DFT results

| formula | symmetry | system | theory | remark | result | experiment |
|---|---|---|---|---|---|---|
| InAl5N6 | Cm, no. 8 | -1.5% [100] uniaxial strain | PBEsol | - | longest N–neighbour distance in the first coordination sphere 2.139 angstrom; average transverse strain 0.408 % | - |
| purple plague (AuAl2) | - | - | PET-MAD-S 1.6 (machine-learned potential) | - | compression modulus 102 GPa | - |
| SnSi2O6 | C222, no. 21 | +3% (100) biaxial strain | MACE-MPA-0 (machine-learned potential) | - | E_strain 11.43 meV/atom; average in-plane stress (tensile positive) 3.634 GPa | - |
| Zn2PCl | P-6m2 | - | SevenNet-l3i5 (machine-learned potential) | without LO-TO splitting | highest-frequency Γ mode without LO–TO splitting 246 cm⁻¹ | - |
| Rb2PbPBr | Cmmm | - | SCAN | - | E_f -0.7 eV per atom | - |
| C | - | sheet, +1% biaxial strain in its plane | PBEsol | - | workfunction 4.4 eV | - |
| GaAlSb2 | P3m1, no. 156 | - | r²SCAN | - | E_f -0.2 eV per atom | - |
| Al3PAs2 | P3m1 | - | PBE | - | calculated direct gap E_g,dir 2.171 eV | - |
| TaW2 | Fmmm, no. 69 | +2.4% [001] uniaxial strain | PBE | - | density of states within about 0.2 eV of the Fermi energy 0.450 states/eV per atom; average Fermi velocity 7.635 10⁵ m/s | - |
| InAlN2 | Pmn21, no. 31 | +1.5% (001) biaxial strain | PBE+D3(BJ) | - | hole effective mass m_h* harmonically averaged over directions 0.418 m0 | - |
| Y3Os4Fe4C6 | Fmmm, no. 69 | - | PBE | - | E_f 0.0 eV per atom | - |
| Gd2Pd9Ge3 | C2/c | - | PBE+U | - | lattice parameter a 13.54 angstrom; lattice constant b 7.797 angstrom; lattice parameter c 10.14 angstrom; β (conventional cell) 116.3 degrees | - |
| Ni5Au7AgSn3 | Amm2 | - | MACE-MPA-0 (machine-learned potential) | - | E_f 0.0 eV per atom | - |
| AuCoSn2 | Pmma, no. 51 | - | PBEsol | - | E_f -0.2 eV per atom | - |
| MoZrSe4 | P-6m2 | - | GFN1-xTB (tight binding) | doubtful: it relaxed to a cell whose proportions differ from the given one's by over 8% | lowest zone-centre optic mode frequency (negative when imaginary) 11.53 cm⁻¹ | - |
| NbZr3O8 | Pmm2, no. 25 | - | PBEsol | doubtful | density of states within about 0.4 eV of the Fermi energy 0.297 states/eV per atom | - |
| InScAl2O6 | Imm2, no. 44 | - | LDA | doubtful: it includes the strain energy of another functional's geometry | E_f -3.1 eV per atom | - |
| Sn4S5Se3 | Pm | Pm order with 33% unlike pairs | MACE-MPA-0+D3(BJ) (machine-learned potential) | - | E_f -0.5 eV per atom | - |
| PbFCl-type yttrium oxychloride | - | +4.5% (110) biaxial strain | PBE | - | atomic volume 18 Å^3/atom | unstrained YOCl (P4/nmm): volume = 16.75 Å³/atom (diffraction) |
| TiMoCoAl5 | P4/mmm, no. 123 | - | LDA | - | density of states within about 0.2 eV of the Fermi energy 0.730 states/eV per atom | - |
| Rb2PbO3 | Cmcm | +1.6% uniaxial strain along [100] | SevenNet-0 (machine-learned potential) | - | E_strain 0.874 meV/atom; applied uniaxial stress (σ > 0 for tension) 0.773 GPa | - |
| CdZn2S3 | P3m1, no. 156 | -2.4% (0001) biaxial strain | PET-MAD-S 1.6 (machine-learned potential) | - | atomic volume 21 Å^3/atom | - |
| NaZnHBr2 | Pmmm | - | SevenNet-0 (machine-learned potential) | - | E_f -0.8 eV per atom | - |
| magnesium germanium nitride | P3m1, no. 156 | +1% (0001) biaxial strain | PBE | doubtful: the gap is so narrow that the bands may be crossed or inverted | calculated direct gap E_g,dir 0.030 eV | MgGeN2 (Pna21): band gap = 4.28 eV (film, optical transmittance) |